Calculated properties

La2Ru2GeSi (P4mm, #99), at 6 GPa / DFT (PBEsol) / D(E) averaged from about 0.2 eV below to about 0.2 eV above EF 0.755 states/eV per atom
PdNi2Al (P4/mmm) / AM05+SOC / D(E) averaged from about 0.2 eV below to about 0.2 eV above EF 0.950 states/eV per atom / largest local spin magnetic moment μ_spin 0.285 μB / maximum absolute local orbital moment 0.020 μB
body-centered cubic Ta, +2.25% shear strain between [110] and [001] / hybrid DFT (HSE06) / calculated E_gap 0.00 eV [lab value: unstrained Ta (Im-3m): band gap = 0 eV (a metal, no gap)]
Zn2PN3 (Cmc21), -1% uniaxial strain along [100] / PET-OMat-S (machine-learned potential) / volume 10.7 Å³/atom
InGaSSe2 (R3m, #160) / optB88-vdW / volume 25.3 Å³/atom
Bi2RuAlO6 (R-3, #148) / TM / E_form -1.64 eV per atom
CaInAlGe2 (P3m1) / MACE-MPA-0 (machine-learned potential) / C44 22.17 GPa / Poisson's ratio νH in the Hill approximation 0.293 / polycrystalline longitudinal sound velocity 4.143 km/s / transverse elastic wave velocity in the polycrystal 2.243 km/s / θD from elastic constants 259.0 K
YNiInSi2 (I-4m2) / DFT (PBEsol) / D(E) averaged from about 0.2 eV below to about 0.2 eV above EF 0.405 states/eV per atom / modulus of rigidity (Hill average) 27.82 GPa / isotropic Young's modulus in the Voigt–Reuss–Hill (VRH) scheme 76.97 GPa / C11 168.1 GPa / C12 82.38 GPa / C13 78.85 GPa
Zn2SnGeN4 (I-4), +0.5% uniaxial strain along [001] / PET-OMat-S+D3(BJ) (machine-learned potential) / mean κ_lat (T = 300 K) 41.63 W m-1 K-1 / κ_lat ⊥ c at room temperature 41.11 W m-1 K-1 / c-axis lattice thermal conductivity at room temperature 42.65 W m-1 K-1 / κl,avg (300 K, no isotope scattering) 45.28 W m-1 K-1
Zr3CuZn2 (P4/mmm, #123) / hybrid DFT (HSE06) / D(E) averaged from about 0.2 eV below to about 0.2 eV above EF 0.687 states/eV per atom / modulus of rigidity (Hill average) 34.73 GPa / isotropic Young's modulus in the Voigt–Reuss–Hill (VRH) scheme 94.47 GPa / C11 136.4 GPa / C12 97.35 GPa / C13 102.5 GPa
Na2MnSnSe4 (I-4, #82) / DFT (PBEsol) / E_form -0.63 eV per atom
LaY3O (P4/mmm) / DFT (PBEsol) / D(E) averaged from about 0.4 eV below to about 0.4 eV above EF 1.117 states/eV per atom / modulus of rigidity (Hill average) 35.36 GPa / isotropic Young's modulus in the Voigt–Reuss–Hill (VRH) scheme 89.36 GPa / max. Γ phonon freq. (computed cell) 307.5 cm^-1 / Poisson's ratio νH in the Hill approximation 0.264 / polycrystalline longitudinal sound velocity 4.371 km/s
La2AgIn3 (P3m1, #156), at 4.5 GPa / DFT (r2SCAN) (remark: without LO-TO splitting) / top zone-centre optical mode 169 cm^-1
InAlGa2Se6 (Cm, #8) / DFT (PBEsol) / transverse elastic wave velocity in the polycrystal 2.159 km/s / θD from elastic constants 251.7 K
Zr2Al (I4/mcm) / hybrid DFT (HSE06) / calculated E_gap 0.00 eV [lab value: Zr2Al (phase not stated): band gap = 0 eV (metallic, no gap)]
ScLaCuGa (F-43m, #216) / MS-B86bl / D(E) averaged from about 0.2 eV below to about 0.2 eV above EF 0.887 states/eV per atom / avg. Fermi velocity vF 2.413 10⁵ m/s